Simulation summary

Cs3KAuI2Cl [Pm]
functional: GGA-PBEsol
volume per atom: 46 Å^3/atom

orthorhombic CaGeO3 perovskite
functional: r²SCAN
volume per atom: 10 Å^3/atom
expt.: volume 10.32 Å³/atom (diffraction)

AcCuF6 [C2/m], at 7.5 GPa
functional: SevenNet-0 (machine-learned potential)
volume per atom: 12 Å^3/atom

PbGeSi2O8 [#71]
functional: r²SCAN
volume per atom: 10 Å^3/atom

Cu2GeO2 [C2/c]
functional: r²SCAN
volume per atom: 13 Å^3/atom

SnSi3 [#156], +0.75% biaxial strain parallel to (0001)
functional: r²SCAN
volume per atom: 24 Å^3/atom

Al3Au4Ti [#123]
functional: DFT-LDA
volume per atom: 16 Å^3/atom

B4P3Sb [#38]
functional: PET-OMat-S (machine-learned potential)
volume per atom: 13 Å^3/atom

MnFe2 [Cmcm], +1.2% biaxial strain in the (100) plane
functional: PET-OMat-S (machine-learned potential)
volume per atom: 10 Å^3/atom

SnAl2ZnO6 [#164], +0.8% biaxial strain parallel to (0001)
functional: rev-vdW-DF2
volume per atom: 11 Å^3/atom

Cd3BaTe4 [#123]
functional: MACE-MPA-0 (machine-learned potential)
volume per atom: 33 Å^3/atom

RaAsH [#160]
functional: r²SCAN
volume per atom: 29 Å^3/atom

AgCsAsCl6 [#5], uniaxial strain ∥ [001]: -0.5%
functional: PET-OMAD-S (machine-learned potential)
volume per atom: 32 Å^3/atom

Zn2HgMgTe4 [#115]
functional: SevenNet-l3i5 (machine-learned potential)
volume per atom: 33 Å^3/atom

BiIn2O2 [#69]
functional: DFT-LDA
volume per atom: 18 Å^3/atom

K3OCl [#127]
functional: WC
volume per atom: 27 Å^3/atom

Ru2PtAl3 [Cmmm], at 1.5 GPa
functional: GGA-PBEsol
volume per atom: 13 Å^3/atom

Sn2Co [#140], uniaxial strain ∥ [110]: -1.5%
functional: CHGNet 0.3.0 (machine-learned potential)
volume per atom: 19 Å^3/atom
expt.: unstrained Sn2Co (I4/mcm): volume 18.42 Å³/atom (diffraction)

InGa3AsBi3 [#38]
functional: r²SCAN
volume per atom: 31 Å^3/atom

MnHg5Se2Te4 [#156]
functional: r²SCAN
remark: not the ground state
volume per atom: 33 Å^3/atom

Zr2N [Pnnm]
functional: TM
volume per atom: 16 Å^3/atom

PbBrI [C2/m]
functional: r2SCAN+rVV10
volume per atom: 39 Å^3/atom

K4Na2Li2Te3Se [Fmm2]
functional: optB88-vdW
volume per atom: 31 Å^3/atom

Hf2PdAu [Fm-3m]
functional: WC
volume per atom: 19 Å^3/atom

WYN3 [#161], pressurized to 2.5 GPa
functional: r²SCAN
volume per atom: 12 Å^3/atom

Mg3Rb2CsH9 [#160]
functional: PET-OMAD-S+D3(BJ) (machine-learned potential)
volume per atom: 14 Å^3/atom

PbCaK2O4 [#10]
functional: HSE
volume per atom: 16 Å^3/atom

AuNb8 [#139]
functional: PET-OMat-S (machine-learned potential)
volume per atom: 18 Å^3/atom

RhPt [#187]
functional: AM05
volume per atom: 14 Å^3/atom

InSrBa2 [#99]
functional: vdW-DF3-opt2
volume per atom: 46 Å^3/atom

SrInClBr2 [P21/m], -2.4% biaxial strain in the (001) plane
functional: GGA-PBEsol
volume per atom: 32 Å^3/atom

Ga4NSb3 [#25]
functional: GGA-PBEsol
volume per atom: 23 Å^3/atom